Computed values

Formula; Space group; System; Theory; Remark; Average volume per atom [A^3/atom]; observed
hexagonal ZrNiCuAl; P63mc; -; HSE06; -; 14.9; -
cubic MgWF6; Fm-3m; -; PBEsol; -; 15.3; -
orthorhombic CuSbTe; Pmn21; -; PET-OMat-S (machine-learned potential); -; 24.3; -
HfPdGe2; P4/mmm; -; N12; -; 16.2; -
rhombohedral Mg2Ge3S3Se2; R-3m; -; SOGGA; -; 19.4; -
monoclinic CuCl3; C2/m; -; r2SCAN+D3(BJ); not the ground state; 21.8; -
TeSe2; C2/m; -; PBEsol+D3(BJ); -; 28.8; -
hexagonal RuPd5; P-62m; -; LDA; -; 14.0; -
hexagonal SrF2 (strontium fluoride); P-62m; -; r2SCAN; -; 14.5; SrF2 (Fm-3m): volume 16.26 Å³/atom (diffraction)
cubic MgTiCuZn; F-43m; P = 15 GPa; r2SCAN; -; 13.4; -
monoclinic Ag2Ga2S3Te; C2; (001) in-plane biaxial strain of +1.5%; PBEsol; -; 23.2; -
Ta4AlW5; P4/mmm; -; OFR2; -; 16.4; -
cubic Sc3AlO; Pm-3m; -; vdW-DF3-opt2; -; 16.5; -
VPdAl2; P4/mmm; -; HSE06; -; 14.1; -
cubic CsRb2As; Fm-3m; -; SCAN; -; 38.9; -
1T-palladium diselenide; -; +1% axial strain in the [0001] direction; SCAN; -; 20.4; unstrained PdSe2 (Pbca): volume 21.20 Å³/atom (diffraction)
NbW3CN3; P-6m2; -; BEEF-vdW; -; 10.6; -
Sr4Mg4Si3Ge; Pm; -; r2SCAN; -; 25.5; -
wurtzite beryllium telluride; P63mc; (0001) in-plane biaxial strain of +1.2%; GFN1-xTB (tight binding); -; 21.8; -
cubic AgGa7; Fm-3m; -; LDA; -; 16.9; -
orthorhombic Ge (germanium); Cmcm; -; LDA; -; 23.6; Ge (Fd-3m): volume 22.64 Å³/atom (298 K, diffraction)
rhombohedral Sn2Si3C4Ge; R3m; P = 4.5 GPa; r2SCAN; -; 14.1; -
GaAl4P5; Imm2; -; GFN1-xTB (tight binding); -; 21.6; -
HfTi3S3Se5; P3m1; -; LDA; -; 19.7; -
monoclinic Mg3Nb2O8; C2/m; -; MACE-MPA-0 (machine-learned potential); -; 12.4; -
orthorhombic LiGaSeS; I212121; -; optB88-vdW; -; 22.0; -
monoclinic Na4AuI2Cl; P2/m; -; r2SCAN+D3(BJ)-ATM+SOC; -; 28.2; -
rhombohedral MgHgO2; R-3m; -; LDA; -; 12.8; -
orthorhombic MgO (magnesium oxide); Cmc21; -; PBEsol; -; 11.8; MgO (Fm-3m): volume 9.33 Å³/atom (298 K, diffraction)
BaAu2AgZn2; C2/m; -; r2SCAN; -; 22.1; -
Sc4La3BiO12; P1; +1% biaxial strain in the (001) plane; PBEsol; -; 13.4; -
tetragonal TiIn3; I4/mmm; -; HSE06; -; 21.0; -